First-principles data

## Fe4BaO7 in P63/m, +1.5% strain applied along the [1-100] axis
MACE-MPA-0 (machine-learned potential) results
remark: not the ground state
E_strain: 1.173 meV atom⁻¹
applied uniaxial stress (σ > 0 for tension): 1.797 GPa

## Ni4Co2AuIn3 in Pm, +1.5% biaxial strain in the (001) plane
vdW-DF-cx results
calculated band-gap energy: 0.00 eV

## Ag2ZnSiSSe3 in Cm, -1.2% biaxial strain in the (001) plane
evGW0@r²SCAN results
calculated min. direct gap: 2.002 eV

## AlCoFe6 in P4/mmm
WC results
calculated band-gap energy: 0.00 eV

## PtNi3La4O10 in P-1
HSE06 hybrid DFT results
atomic volume: 13.1 Å^3/atom

## SnGeSe2 in Pmn21
DFT (PBEsol) results
remark: doubtful: it includes the strain energy of another functional's geometry
energy relative to the ordered P21/c structure: 1.268 meV atom⁻¹

## AuTa4 in Fmmm, ε_biax = -0.8% in the (001) plane
r2SCAN meta-GGA results
longest Au–X distance (X = first-shell neighbor): 3.419 Å
lattice strain perpendicular to the (001) planes: 0.933 %

## In6CoMn5 in Immm
r2SCAN meta-GGA results
total magnetic moment per atom: 1.50 μB per atom

## Ga4AgNi in P4/mmm, -1% strain applied along the [001] axis
BEEF-vdW results
remark: doubtful
E_strain: 0.303 meV atom⁻¹

## Zn5Se4Te in R3m
Stillinger-Weber (force field) results
atomic volume: 24.0 Å^3/atom

## Ru2Cu3 in R-3m
r2SCAN meta-GGA results
ρ: 10.36 g/cm3
average nearest-neighbor distance ⟨d_NN⟩: 2.540 Å
unit-cell edge length a: 2.636 Å
c: 31.39 Å
mean Ru-site bond distance (CN = 12): 2.629 Å

## Sc3SbIn2F14 in Imm2
PET-MAD-S 1.6 (machine-learned potential) results
softest optical mode frequency at q = 0 (negative if unstable): -87.37 cm-1

## RuB in P-6m2, -0.8% strain applied along the [11-20] axis
HSE06 hybrid DFT results
near-Fermi-level density of states (DOS, window half-width ≈ 0.2 eV): 0.187 states/eV per atom
average Fermi velocity: 9.568 10⁵ m/s

## Pd2RhY2LaGe3 in Amm2
r2SCAN meta-GGA results
reflectance R at λ = 589 nm: 50.09 %
n(589 nm): 3.702
k at 589 nm: 2.749
n(193 nm): 1.417
k at 193 nm: 2.352

## MnNiSrGe2 in I-4m2, ε_biax = -1.5% in the (110) plane
DFT-LDA results
calculated band-gap energy: 0.00 eV

## VTiHfS6 in P312
r²SCAN+D3(BJ) results
spin polarization near the Fermi level: 92.30 %
maximum atom-resolved spin moment: 1.188 Bohr magnetons

## Ag3InP2O8 in C2/m, +3% biaxial strain in the (001) plane
mBJ results
m_e*: 0.48 mₑ

## AlRbF4 in P4/mbm
DFT (PBEsol) results
atomic volume: 13.8 Å^3/atom
expt.: volume 13.84 Å³/atom (diffraction)

## NiCo4RhIr2 in P4/mmm
HLE17 results
near-Fermi-level density of states (DOS, window half-width ≈ 0.2 eV): 0.846 states/eV per atom
spin polarization near the Fermi level: -62.72 %
maximum atom-resolved spin moment: 1.932 Bohr magnetons

## Ni4PdTi in F-43m
EAM (force field) results
atomic volume: 12.7 Å^3/atom

## chalcopyrite AlCuS2 in I-42d
WC results
calculated min. direct gap: 2.012 eV
expt.: band gap 3.49 eV (chalcopyrite, direct)

## Ag6AsPS6 in R3, under an applied pressure of 1.5 GPa
r2SCAN meta-GGA results
m_e*: 0.47 mₑ

## GaIrFe6 in R-3m
r2SCAN meta-GGA results
unit-cell edge length a: 4.128 Å
c: 20.34 Å
ρ: 9.908 g/cm3
average nearest-neighbor distance ⟨d_NN⟩: 2.516 Å

## GaPdSc in Pnma
DFT (PBEsol) results
atomic volume: 16.9 Å^3/atom

## Co2Ag2Ni in I4mm
PET-OMat-S (machine-learned potential) results
enthalpy of formation: 0.18 eV per atom

## Ga2NbTa2 in P4/mbm
PET-OMat-S (machine-learned potential) results
atomic volume: 16.9 Å^3/atom

## BiAg2SbO4 in C2, in the unit cell of K2BiSbO4
DFT (PBEsol) results
hole effective mass m_h* harmonically averaged over directions: 1.161 mₑ

## fcc Ar
DSH results
calculated band-gap energy: 14.73 eV
expt.: band gap 14.16 eV (solid)

## NbS2 in P63/mmc
OFR2 results
near-Fermi-level density of states (DOS, window half-width ≈ 0.4 eV): 0.594 states/eV per atom

## CsRb4I5 in Immm
DFT (PBEsol) results
compression modulus: 11 GPa

## Ga4HgAs4Se in R3m, +2.4% strain applied along the [1-100] axis
HSE06 hybrid DFT results
atomic volume: 24.3 Å^3/atom

## SnNiCu2 in P4/mmm, -1.5% strain applied along the [110] axis
rMS-RPBEl results
near-Fermi-level density of states (DOS, window half-width ≈ 0.2 eV): 0.426 states/eV per atom
average Fermi velocity: 7.273 10⁵ m/s
E_strain: 2.045 meV atom⁻¹
applied uniaxial stress (σ > 0 for tension): -3.020 GPa